Task: estimate the MEAM (force field) result for TiN (shear strain of +1.8% between the [110] and [001] directions) (remark: without LO-TO splitting).
Answer: highest zone-center phonon 477 cm⁻¹

Experiment gives unstrained CdTe (F-43m) a highest zone-centre phonon of 141 cm⁻¹ (Raman scattering).
Task: estimate the PBE+D3(BJ) result for CdTe (biaxially strained by -1.2% in the (001) plane) (remark: without LO-TO splitting).
Answer: highest zone-center phonon 150 cm⁻¹

Q: What does MACE-MPA-0 (machine-learned potential) give for Ni5Au2 (C2/m) (remark: without LO-TO splitting)?
A: The highest zone-center phonon is 211 cm⁻¹.

In experiments on unstrained HfSiO4 (I41/amd), the highest zone-centre phonon is 1018 cm⁻¹ (Raman spectroscopy).
Task: estimate the DFT-PBEsol result for HfSiO4 (Cmmm) (+1.5% shear strain between [010] and [100]) (remark: without LO-TO splitting).
Answer: highest zone-center phonon 852 cm⁻¹